First-principles data

r²SCAN+rVV10 predicts that Cu₄KSb₂Se₂ (P4/mmm) has a net moment of 0.0 μB/atom.
PBE+U gives Mn₇O₁₀V₂ (P1̄) a calculated band gap of 1.4 eV.
DFT-PBEsol gives LiO₂Tl (I4₁/amd) (compare: structure) a volume in PBEsol of 11.93 Å³ per atom and a formation energy in PBEsol of -1.164 eV per atom.
DFT-r2SCAN predicts that LaNO₂V (P2₁2₁2₁) has a largest atomic moment of 0.73 μB, a magnetisation of 0.00 T and a lead of parallel spins over the best other order of -36 meV per magnetic atom.
DFT-r2SCAN gives cuprite-type aurous oxide an energy of formation of 0.1 eV/atom.
DFT-HSE06 predicts that Ag₂CdSe₄Si (I4̄2m) has a calculated least direct gap of 1.46 eV.
DFT-r2SCAN gives N₂SrZr (R3̄m) a calculated least direct gap of 1.13 eV.
r²SCAN+U gives AlCrF5 (C2/c) a density of 3.44 g/cm³ and an energy above competing phases of 12 meV/atom.
a learned potential, on a structure that the potential relaxed and DFT didn't gives Al₃F₁₃Rb₂Tl₂ (C2/m) a volume by a learned potential, on a structure that it relaxed and DFT didn't of 15.02 Å³ per atom, a formation energy by a learned potential, on a structure that it relaxed and DFT didn't of -3.339 eV per atom and an energy above rivals by a learned potential, on a structure that it relaxed and DFT didn't of 24 meV per atom.
r²SCAN+U predicts that Al₃Cr₅O₁₂ (R3) (remark: the magnetic order is undecided) has a net moment of 0.1 μB/atom.
DFT-PBE gives CuSb₂Ti₅ (I4/mcm) a net moment of 0.0 μB/atom.
G0W0 with the Wannier-Mott model (from r²SCAN) gives LaY4N5 (R-3m) (remark: estimated for the indirect exciton, with the direct one at 1.14 eV, and with the binding by the Wannier-Mott model) a calculated optical gap by G0W0 and the Bethe-Salpeter equation of 0.80 eV.
DFT-r2SCAN gives CGeLa₃ (P4/mmm) a density of 6.44 g/cm³, a cohesive energy of 5.10 eV/atom and a states at Fermi level of 0.664 per eV per atom.
DFT-HSE06 gives LaSe₂Tl (P3̄m1) an energy of formation of -1.6 eV/atom.
DFT-PBE predicts that OsSSb (P2₁/c) has a density of 10.04 g/cm³, an energy above competing phases of -58 meV/atom and a cohesive energy of 4.96 eV/atom. As measured, it has a density of 10.35 g/cm³ (arsenopyrite type, 298 K, X-ray density).
DFT-r2SCAN predicts that NaO₃Os (Fd3̄m) has a net moment of 0.0 μB/atom.
r²SCAN+U predicts that CaNiO₂ (Fd3̄m) has a volume of 11 Å³/atom.
DFT-r2SCAN gives CdF₄V (P2/c) a net moment of 0.0 μB/atom.
DFT-r2SCAN gives BC₂VW₆ (Cmc2₁) an energy of formation of 0.0 eV/atom.
DFT-r2SCAN predicts that CsMnFeTe3 (Pmm2) has a net moment of 0.0 μB/atom.
DFT-PBEsol gives K₂O₁₂P₄Sr (I4̄) a share of the other modes' expansion at 300 K that stiffening modes cancel, by PBEsol of 0.0 %.
r²SCAN+U+rVV10 predicts that manganous fluoride (MnF₂) (Pa3̄) has a volume of 12 Å³/atom. In experiments on MnF2 (P42/mnm), the volume is 13.10 Å³/atom (diffraction).
r²SCAN+U gives Rb2AgCrF6 (Fm-3m) a density of 4.62 g/cm³ and an energy above competing phases of -35 meV/atom.
DFT-r2SCAN gives CaICl (P-3m1) a net moment of 0.0 μB/atom.
DFT-HSE06 predicts that Mn2FeNbO6 (R3) has a band gap by HSE06 of 2.56 eV.
r²SCAN+rVV10 gives CsF₁₁Sb₂ (P2₁/c) a shear modulus of 9 GPa and a Young's modulus of 24 GPa.
r²SCAN+U+rVV10 gives Cl₆CuTi (P1̄) a density of 2.91 g/cm³ and an energy above competing phases of 65 meV/atom.
r²SCAN+rVV10 gives Fe₂Mn₅S₈ (Amm2) a calculated band gap of 0.7 eV.
r²SCAN+rVV10 predicts that Ac₂Br₂O₄Th (P3̄m1) has a bulk modulus of 45 GPa.
DFT-r2SCAN gives tetragonal potassium hyperoxide (I4/mmm) a volume of 16 Å³/atom. When it is measured, the volume is 18.16 Å³/atom (diffraction).
DFT-r2SCAN predicts that Ce2Ir3Si5 (Ibam) has a density of 9.73 g/cm³, an energy above competing phases of -32 meV/atom, a cohesive energy of 6.30 eV/atom and a states at Fermi level of 0.57 per eV per atom.
r²SCAN+rVV10 predicts that BiMn₃Na₃P₂ (C2/m) has a density of 4.45 g/cm³.